DFT results

* rhombohedral Ca₃Co₂O₆ [R3̄c, #167]: PBE+U largest atomic spin magnetic moment 2.970 μ_B [expt.: ordered moment 5.25 μB (trigonal, single crystal, for Co, magnetometry)]
* LaTiNi2Ge2 [P-3m1]: DFT-r2SCAN lattice parameter a 4.109 angstrom, c-axis length 7.106 angstrom, theoretical density 7.184 g/cm³, mean NN distance 2.563 angstrom, minimum first-shell distance around Ge 2.401 angstrom, maximum first-shell Ge–neighbour separation r_max 2.786 angstrom
* cubic MoNi₇ [Fm3̄m, #225]: PBEsol+DMFT maximum PM-phase persistent d-shell moment 0.432 μ_B, largest unscreened (instantaneous) d-shell local moment 1.802 μ_B, quasiparticle mass enhancement 1/Z 1.831
* tetragonal cadmium phosphide: MACE-MPA-0 (machine-learned potential) cell volume per atom 25 Å^3/atom [expt.: Cd3P2 (Pn-3m): volume 22.25 Å³/atom (diffraction)]
* triclinic Al₃AuO₆ [P1̄, #2]: DFT-PBEsol formation enthalpy -2.3 eV per atom
* monoclinic Mg₃Zn₂CdSe₃Te₃ [Cm, #8]: HSE12s theoretical direct gap Eg,dir 2.297 eV
* tetragonal Ti₂MnFeIr₂Al₂ [P4̄m2, #115]: r²SCAN+rVV10 (remark: doubtful) arithmetic mean of the Voigt and Reuss shear moduli 72.58 GPa, Hill-averaged Young's modulus 190.4 GPa, elastic modulus C11 308.5 GPa, elastic modulus C12 48.98 GPa, elastic modulus C13 151.2 GPa, elastic modulus C33 199.1 GPa
* Co4In3Sn3 [P2/c]: PET-OMat-S (machine-learned potential) lowest optical-branch frequency at the BZ center (negative for an imaginary mode) 49.86 1/cm